Computed values

compound & symmetry & case & observed & functional & remark & result \\
\hline
BiSbSeTe2 & P21/m & -2.4% uniaxial strain along [100] & - & PBE+D3(BJ) & - & strain energy 3.077 meV/atom; uniaxial normal stress (compression negative) -1.315 GPa \\
YAl2N3 & P-3m1 & on the lattice of InAl2N3 & - & PBE+D3(BJ) & - & average nearest-neighbour interatomic distance 1.989 Å; mean Y-site bond distance (CN = 3) 2.037 Å \\
ordered MoS0.5Se1.5 & - & two-dimensional structure, +1.6% biaxial strain in its plane & - & DFT (PBEsol) & - & conduction-band effective mass 0.48 m_e \\
GeZnO2 & P4/nmm & - & - & rev-vdW-DF2 & - & density 4.705 g/cm3; average nearest-neighbour interatomic distance 2.063 Å; unit-cell parameter a 3.843 Å; unit-cell parameter c 8.124 Å; mean Ge-site bond distance (CN = 4) 2.132 Å \\
ordered MoS1.5Se0.5 & Cm & - & - & DFT (LDA) & - & mean atomic volume 17.6 Å³ per atom \\
ordered Cd0.5Hg0.5Se & R3m & - & - & DFT (LDA) & - & mean atomic volume 27.9 Å³ per atom \\
ordered Sn0.1Ge0.1Si0.8C & Pm & +1.8% shear strain between [001] and [010] & - & GFN1-xTB (tight binding) & - & computed lowest direct band-gap energy E_dir 2.064 eV \\
ZrW2TiSi4 & Pm & +1.5% biaxial strain in the (001) plane & - & DFT (PBE) & - & maximum distance from W to its first-shell neighbors 2.701 Å; (001) out-of-plane strain -1.457 % \\
cubic GaN & - & +3% biaxial strain in the (001) plane, other dimensions held & - & GFN1-xTB (tight binding) & - & strain energy 14.86 meV/atom; mean in-plane stress σ_∥ (positive = tensile) 5.743 GPa \\
CoRh3 & Cmmm & - & - & SevenNet-0 (machine-learned potential) & doubtful: it relaxed to a cell whose proportions differ from the given one's by over 8% & lowest zone-centre optic mode frequency (negative when imaginary) -77.09 1/cm \\
Ga3AlN4 & Cm & +2% biaxial strain in the (001) plane & - & PET-OMat-S+D3(BJ) (machine-learned potential) & - & strain energy 9.113 meV/atom; mean in-plane stress σ_∥ (positive = tensile) 6.327 GPa \\
SiC & Imm2 & - & SiC (R3m): volume = 10.36 Å³/atom (diffraction) & DFT (PBE) & - & mean atomic volume 11.5 Å³ per atom \\